Computed values

Q: What does rVV10 give for nickel replacing selenium (Ni(Se)) (site 1 of 3) in HfSe₃ in P2₁/m (1 out of 24)?
A: The substitutional energy is 0.94 eV.

Task: estimate the DFT (PBEsol) result for silicon replacing carbon (Si(C)) in Ti₃AuC in Pm3̄m (1 out of 8).
Answer: substitutional energy 4.46 eV

Task: estimate the r2SCAN meta-GGA result for a (112̄0)-oriented surface of CsTlZn₂Sb₂ in P3̄m1 (d_slab = 11.3 Å).
Answer: specific surface energy 0.37 J m⁻²

Task: estimate the HSE06 hybrid DFT result for the (11-20) surface of BaReF6 in R-3m (7.5 Å film).
Answer: average nearest-neighbor distance ⟨d_NN⟩ 2.050 Å, distance between the top and bottom atomic planes of the slab 6.450 Å and shortest interatomic distance d_min 1.929 Å

Q: What does DFT (PBEsol) give for the (110) surface of Sc3BiTe2 in I4/mmm (11.7 Å film)?
A: The WF is 3.72 eV.

Task: estimate the r2SCAN meta-GGA result for Pd₃Ga in P6₃/mmc.
Answer: heat of formation -0.46 eV/atom

Task: estimate the DFT (PBEsol) result for a (11-20) film of Mg2LaZn2Sn2 (about 9 Å thick (on the ordered crystal's own axes), with In for the outermost Mg).
Answer: mean density of states in a window of roughly ±0.2 eV centred on E_F 0.336 states/eV per atom

Task: estimate the PBEsol+U result for a neutral Cu vacancy in Ba2UCu2S5 in C2/m (30-atom cell) (remark: doubtful: the moment doesn't fit the electron count, so bands are partly filled on this k-mesh).
Answer: calculated width of the largest electronic gap close to E_F 0.269 eV and calculated energy of the lowest unoccupied state relative to the highest occupied state 0.000 eV

Q: What does r2SCAN meta-GGA give for a (100)-oriented surface of Ru₂CuAl₃ in P4/nmm (d_slab = 10.6 Å)?
A: The average nearest-neighbor distance ⟨d_NN⟩ is 2.516 Å, the distance between the top and bottom atomic planes of the slab is 8.593 Å and the shortest interatomic distance d_min is 2.441 Å.

Task: estimate the r2SCAN meta-GGA result for As substituting for Se (site 4 of 6) in MgCd3Zn2Se6 in Cm (1 in 18).
Answer: lattice parameter a 15.67 Å, cell length b 4.169 Å, c 10.05 Å, average distance from the dopant site to its 4 nearest neighbors 2.576 Å and volume change per atom -0.147 %

Task: estimate the r2SCAN meta-GGA result for a (100)-oriented surface of TbCuSb₂ in P4/nmm (d_slab = 4.3 Å) (remark: doubtful: the cell isn't fully relaxed).
Answer: calculated band-gap energy 0.00 eV

Task: estimate the r2SCAN meta-GGA result for AuCu₃ in Pmmm.
Answer: mean density of states in a window of roughly ±0.2 eV centred on E_F 0.280 states/eV per atom and average v_F 9.943 10⁵ m/s

Q: What does vdW-DF3-opt1 give for antimony replacing selenium (Sb(Se)) (site 4 of 8) in WTiMo₂Se₈ in Cm (1 out of 16)?
A: The mean density of states in a window of roughly ±0.4 eV centred on E_F is 0.358 states/eV per atom.

Task: estimate the DFT-LDA result for Rb₂SrZn₂Se₃S in Cm (remark: doubtful: it includes the strain energy of another functional's geometry).
Answer: mixing energy relative to Rb₂SrZn₂S₄ and Rb₂SrZn₂Se₄ in the C2/m structure 8.521 meV per atom

Task: estimate the DFT (PBEsol) result for a (010)-oriented surface of In₂F₃ in C2/m (d_slab = 8.6 Å).
Answer: specific surface energy 0.26 J m⁻²

Task: estimate the r2SCAN meta-GGA result for neutral gallium on the selenium site (Ga(Se)) in BaCu₂GaSe₄ in I4̄2m (supercell size: 32 atoms).
Answer: mean density of states in a window of roughly ±0.4 eV centred on E_F 0.285 states/eV per atom

Q: What does MACE-MPA-0 (machine-learned potential) give for rhodium replacing cobalt (Rh(Co)) in Sc₂CoGa in P4/mmm (1 out of 8)?
A: The substitutional energy is -1.20 eV.

Task: estimate the SG4 result for Hf₄Zr₁₁MoC₈N₈ in Fmm2.
Answer: mean density of states in a window of roughly ±0.4 eV centred on E_F 0.267 states/eV per atom

Task: estimate the MS-PBEl result for gallium replacing germanium (Ga(Ge)) (6-fold site) in monoclinic CaGe₂O₅ (1 out of 8).
Answer: total magnetization of the cell 1 μ_B and highest spin magnetic moment among all atomic sites 0.283 μ_B

Task: estimate the MS-PBEl result for Ag₄Pd₂InSb in Immm.
Answer: heat of formation -0.14 eV/atom

Q: What does PBEsol+D3(BJ) give for Pb substituting for Ag in orthorhombic AgCNS in Pnnm (1 in 8)?
A: The calculated width of the largest electronic gap close to E_F is 1.845 eV and the calculated energy of the lowest unoccupied state relative to the highest occupied state is 0.210 eV.
Experiment gives AgCNS (C2/c) a band gap of 3.4 eV (powder, nanostructure, diffuse reflectance).

Q: What does r2SCAN meta-GGA give for phosphorus replacing selenium (P(Se)) (next to 3 Cd and 3 Pb) in Pb₄CdSe₂Te₃ in Cm (1 out of 6)?
A: The calculated width of the largest electronic gap close to E_F is 0.776 eV and the calculated energy of the lowest unoccupied state relative to the highest occupied state is 0.000 eV.

Task: estimate the DFT (PBEsol) result for a (112̄0)-oriented surface of SrAlSiH in P3m1 (d_slab = 4.2 Å).
Answer: calculated E_g^dir 0.994 eV

Task: estimate the DFT (PBEsol) result for a thin film exposing the (100) face of SrInAlTe₄ (~12 Å thick, indexed on the ordered crystal's axes, outermost Te replaced by S).
Answer: electron affinity 4.20 eV

Q: What does HLE17 give for hydrogen replacing oxygen (H(O)) (site 3 of 4) in CaAl₂O₄ in P2₁/m (doped with 12.5% hydrogen)?
A: The total magnetization of the cell is 1 μ_B and the highest spin magnetic moment among all atomic sites is 0.187 μ_B.

Q: What does ωB97X give for H substituting for O (5-fold site) in Ba4Ta2O9 in P63/m (1 in 18) (remark: doubtful)?
A: The calculated width of the largest electronic gap close to E_F is 5.593 eV.

Q: What does r2SCAN meta-GGA give for indium replacing germanium (In(Ge)) in CaB₂GeO₆ in R3̄ (1 out of 4)?
A: The total magnetization of the cell is 1 μ_B and the highest spin magnetic moment among all atomic sites is 0.068 μ_B.

Task: estimate the HISS result for Mg₃Y₃CuZnGa in P3.
Answer: mean density of states in a window of roughly ±0.4 eV centred on E_F 0.539 states/eV per atom

Q: What does MVS give for cerium replacing scandium (Ce(Sc)) in monoclinic wolframite ScNbO₄ (1 out of 4)?
A: The total magnetization of the cell is 1.004 μ_B and the highest spin magnetic moment among all atomic sites is 0.959 μ_B.

Task: estimate the r2SCAN meta-GGA result for a (100)-oriented surface of SrCrNiP₂ in I4̄m2 (d_slab = 15.2 Å) (remark: doubtful).
Answer: specific surface energy 0.86 J m⁻²

Task: estimate the r²SCAN+D3(BJ) result for a (110)-oriented surface of Hf₅In₃ in P4/mmm (d_slab = 6.5 Å) (remark: doubtful: it includes the strain energy of another functional's geometry).
Answer: specific surface energy 1.91 J m⁻²

Q: What does DFT (PBEsol) give for a (112̄0)-oriented surface of RuCo₂Ni₂Al₅ in Cm (d_slab = 6.1 Å)?
A: The calculated band-gap energy is 0.00 eV.